Q: What does DFT-r2SCAN give for RbPb$_2$PuO$_6$ [R3]?
A: The magnitude of the spin contribution to the plutonium magnetic moment in the presence of SOC is 1.11 Bohr magnetons.

Q: What does DFT-r2SCAN give for ZrIrCuIn [F$\bar{4}$3m]?
A: The calculated fundamental gap including spin–orbit effects is 0.00 eV.

Q: What does DFT-r2SCAN give for LaCoRh$_2$B [P4/mmm]?
A: The Im ε$_{inter}$ at ħω = 0.5 eV is 11, the Im ε$_{inter}$ at ħω = 0.75 eV is 11, the Im ε$_{inter}$ at ħω = 1 eV is 15, the Im ε$_{inter}$ at ħω = 1.25 eV is 19, the Im ε$_{inter}$ at ħω = 1.5 eV is 24 and the Im ε$_{inter}$ at ħω = 2 eV is 28.

Q: What does DFT-r2SCAN give for BaPr2CuO5 [P4/mbm]?
A: The local magnetic moment on Cu excluding 4f moments is 0.61 Bohr magnetons.

Task: estimate the DFT-r2SCAN result for LuPtSi [Pnma].
Answer: 3p orbital population per Si atom (occupied states) 3.0 and centre of gravity of the occupied Si 3p states with respect to the Fermi energy -3.67 eV

Q: What does DFT-r2SCAN give for Hf$_4$FeCoP$_2$ [Pm]?
A: The largest magnetic moment from the spin density integrated over an atomic sphere is 1.86 Bohr magnetons.

Task: estimate the DFT-r2SCAN result for Zr$_2$NbRu$_5$Si$_2$ [P4/mbm].
Answer: mean Bader charge on zirconium atoms 1.74 e, mean Bader charge on niobium atoms 1.24 e, mean Bader charge on ruthenium atoms -1.15 e and mean Bader charge on silicon atoms 0.52 e

Task: estimate the r²SCAN+rVV10 result for C$_{18}$H$_{12}$N$_6$NiS$_4$ [P$\bar{1}$].
Answer: volume per atom 12.2 Å^3/atom
Measurements on C18H12N6NiS4 (P-1) find a volume of 12.39 Å³/atom (15 K, diffraction).

Task: estimate the DFT-r2SCAN result for Sr2NiPdN [P4/mmm].
Answer: width of the hyperbolic region 0.81 eV and mean imaginary part of the interband dielectric function from 800 to 2500 nm 9.9

Q: What does r²SCAN+rVV10 give for C$_{12}$H$_{26}$O$_2$ [P2$_1$/c]?
A: The electron density-of-states effective mass is 3.8 mₑ, the CB effective density of states at 300 K is 1.8e+20 cm⁻³, the energy offset of the second conduction band from the first is 0.00 eV, the m$_h$ is 10 mₑ, the density of states effective mass of holes is 8.0 mₑ and the effective density of states at the valence band edge at 300 K is 5.7e+20 cm⁻³.

Q: What does DFT-r2SCAN give for RbAsF$_6$ [R$\bar{3}$]?
A: The elastic constant C$_{15}$ is -0.9 GPa.

Task: estimate the r²SCAN+rVV10 result for PrHBrCl [R3m].
Answer: electron density-of-states effective mass 3.3 mₑ, CB effective density of states at 300 K 1.5e+20 cm⁻³, energy offset of the second conduction band from the first 0.00 eV, m$_h$ 1.7 mₑ, density of states effective mass of holes 1.9 mₑ and effective density of states at the valence band edge at 300 K 6.7e+19 cm⁻³